{"compound": "K2BeSiH6", "space_group": "P3m1", "system": "neutral Si vacancy, Si-rich", "method": "DFT-r2SCAN", "formation energy [eV]": 1.34}
{"compound": "RhAlLa2O6", "space_group": "P2_1/c", "system": "(001) surface", "method": "DFT-r2SCAN", "surface energy [J/m2]": 1.53}
{"compound": "CaSrLi3PN4", "space_group": "P2_1/m", "method": "DFT-HSE06", "net magnetic moment [μB/atom]": 0.00}
{"compound": "GaVTiC", "space_group": "P6_3mc", "method": "DFT-r2SCAN", "volume [Å³/atom]": 12.6}
{"compound": "Ga2S3", "space_group": "Cmc2_1", "method": "QSGW with the vertex", "band gap by QSGW with the vertex [eV]": 3.93, "least direct gap by QSGW with the vertex [eV]": 3.93, "measured": "Ga2S3 (Cc): band gap = 2.8 eV, band gap = 3.2 eV"}
{"compound": "NbLuYb2O6", "space_group": "P2_1/c", "method": "DD-RSH-CAM with spin-orbit coupling", "computed excess of the least direct gap over the band gap by DD-RSH-CAM [eV]": 0.00}
{"compound": "In2BiAsS2", "space_group": "P3m1", "method": "rev-vdW-DF2", "formation energy [eV/atom]": -0.33}
{"compound": "Zr2CuN2S2", "space_group": "P2/m", "system": "without spin polarization", "method": "DFT-r2SCAN", "density [g/cm³]": 5.17, "cohesive energy [eV/atom]": 5.79, "states at Fermi level [per eV per atom]": 0.486}
{"compound": "HfRh", "space_group": "Cmcm", "method": "DFT-r2SCAN", "formation energy [eV/atom]": -0.90, "measured": "HfRh (Pm-3m): formation enthalpy = -0.996 eV per atom (give or take 0.023)"}
{"compound": "ZnBe2F6", "space_group": "C2/c", "method": "DFT-HSE06", "computed band gap [eV]": 8.42}
{"compound": "Sn2KRbO3", "space_group": "P2_13", "method": "r²SCAN+rVV10", "formation energy [eV/atom]": -1.62}
{"compound": "ZnFe2Se4O12", "space_group": "Pc", "method": "r²SCAN+U", "largest atomic moment [μB]": 3.99, "magnetisation [T]": 0.00, "lead of parallel spins over the best other order [meV per magnetic atom]": -16}
{"compound": "TiHf2O6", "space_group": "P2_1/c", "system": "(31-1) surface", "method": "DFT-r2SCAN", "adsorption energy of whole H2 in r2SCAN [eV]": -0.16}
{"compound": "SnNiLu", "space_group": "Pnma", "system": "(100) surface, without spin polarization", "method": "DFT-r2SCAN", "work function [eV]": 2.84}
{"compound": "MgSO4", "space_group": "Pnma", "method": "DFT-r2SCAN", "computed least direct gap [eV]": 6.69}
{"compound": "Sb2Si2O7", "space_group": "C2/m", "method": "DFT-HSE06", "computed least direct gap [eV]": 3.46}
{"compound": "CoVO4", "space_group": "P-1", "method": "r²SCAN+U", "computed least direct gap [eV]": 1.04}
{"compound": "Ga2Pd2La", "space_group": "I4/mmm", "system": "(001) surface", "method": "the study of adsorption in HSE06 (starting from r²SCAN's structures)", "adsorption energy of H by HSE06 [eV]": -0.44, "adsorption energy of CO by HSE06 [eV]": -1.36, "adsorption energy of H less that of CO by HSE06 [eV]": 0.92}
{"compound": "CuB2C8N8", "space_group": "C2/m", "method": "r²SCAN+rVV10", "volume [Å³/atom]": 14.7}
{"compound": "ordered SnSe1.5S0.5", "space_group": "C2", "method": "r²SCAN+rVV10", "volume [Å³/atom]": 29.8}
{"compound": "Pt4Rh3As4P10", "space_group": "P2_1/c", "method": "DFT-r2SCAN", "formation energy [eV/atom]": -0.67}
{"compound": "Rh2Rb3I9", "space_group": "P6_3/m", "method": "DFT-HSE06", "computed band gap [eV]": 1.67}
{"compound": "Hf26N35", "space_group": "C2/m", "method": "DFT-r2SCAN", "volume [Å³/atom]": 13.3}
{"compound": "Ca2SnBr6", "space_group": "R-3m", "method": "r²SCAN+rVV10", "formation energy [eV/atom]": -1.79}
{"compound": "Fe3MgGe2O8", "space_group": "R-3m", "method": "r²SCAN+U", "volume [Å³/atom]": 10.6}
{"compound": "Ca4P2O", "space_group": "I4/mmm", "method": "DFT-r2SCAN", "net magnetic moment [μB/atom]": 0.00}
{"compound": "LaNb3O9", "space_group": "Pmma", "system": "(100) surface", "method": "DFT-PBEsol", "surface energy [J/m2]": 1.00}
{"compound": "Ag2PO3F", "space_group": "C2/c", "method": "DFT-HSE06", "computed least direct gap [eV]": 2.70, "computed band gap with spin-orbit coupling [eV]": 2.65}
{"compound": "HfV3OF17", "space_group": "Pc", "method": "r²SCAN+U+rVV10", "barrier to sliding [meV/Å²]": 1.66}
{"compound": "Al2CaO4", "space_group": "P2_1/m", "method": "DFT-HSE06", "computed band gap [eV]": 5.33}
{"compound": "HfMgCu2O4", "space_group": "P2/m", "method": "DFT-HSE06", "computed least direct gap [eV]": 3.39, "computed band gap with spin-orbit coupling [eV]": 3.38}
{"compound": "Zr5Se8", "space_group": "Cm", "method": "r²SCAN+rVV10", "volume [Å³/atom]": 23.6}